DFT (PBEsol) predicts that Au in Fm3̄m has a volume of 17 Å³/atom. In the lab, it shows a volume of 16.96 Å³/atom (diffraction).
DFT (LDA) predicts that Li2TaNbO6 in C2 (+1% biaxial strain in the (100) plane) has a hole mass (harmonic mean over directions) of 1.462 m_e.
DFT (PBEsol) gives ordered Zr₀.₅Ti₀.₅O₂ in Pmma (+0.75% uniaxial strain along [010]) a longest distance from Zr to its first shell of neighbours of 2.185 Å and a mean transverse strain of -0.264 %.
DFT (PBEsol) gives MoAg in Cmmm (+0.75% shear strain between [010] and [100]) a mean distance to the nearest neighbour of 2.622 Å, a shortest distance from Mo to its first shell of neighbours of 2.622 Å and a longest distance from Mo to its first shell of neighbours of 3.346 Å.
vdW-DF-cx predicts that 3C-SiC in F-43m has a formation energy of -0.2 eV/atom. In the lab, it shows a formation enthalpy of -64 kJ/mol (3C).
DFT (PBEsol) gives CuIn4AuSn4 in C2 (-0.75% biaxial strain in the (001) plane) a mean in-plane stress, positive in tension of -0.729 GPa.
SevenNet-0 (machine-learned potential) predicts that NaLiSO in P3m1 has a formation energy of -1.0 eV/atom.
DFT (r2SCAN) gives K₃Cu₃As₂ in R3̄m (+1.5% biaxial strain in the (0001) plane) a computed band gap of 1.5 eV.
DFT (PBE) gives W3VSe8 in P3m1 (remark: doubtful: it includes the strain energy of another functional's geometry) a formation energy of -0.6 eV/atom.
DFT (PBE) predicts that Sn₂GeSiO₈ in P2/m (+1.5% biaxial strain in the (001) plane) has a lattice constant a of 4.661 Å, a lattice constant b of 3.076 Å, a lattice constant c of 9.049 Å, a density of 5.968 g/cm³, a mean distance to the nearest neighbour of 1.908 Å and a shortest distance from Si to its first shell of neighbours of 1.766 Å.
rev-vdW-DF2 predicts that SnReS4 in P2/m (at 6 GPa) (remark: doubtful: the average over energy may be far from the value at the Fermi level itself, and can even change the other way) has a density of states within about 0.2 eV of the Fermi level of 0.566 states/eV per atom.
GLLB-SC gives a two-dimensional (2D) nanosheet of BiCl₃ a mean electron effective mass of 0.85 m_e.
DFT (LDA) predicts that NbCu in P-6m2 has a lowest optical phonon at the zone centre (negative if imaginary) of 123.7 cm⁻¹.
PET-OMat-S (machine-learned potential) predicts that Ruddlesden-Popper Sr₂TiO₄ (+2% biaxial strain in the (110) plane) has an energy relative to the unstrained cell of 8.231 meV/atom and a mean in-plane stress, positive in tension of 4.554 GPa.
DFT (PBE) gives CaCu5-type NdPt₅ (+1% uniaxial strain along [0001]) a mean transverse strain of -0.293 %.
rSCAN gives Zr₄CN₃ in Pm3̄m a computed band gap of 0.0 eV.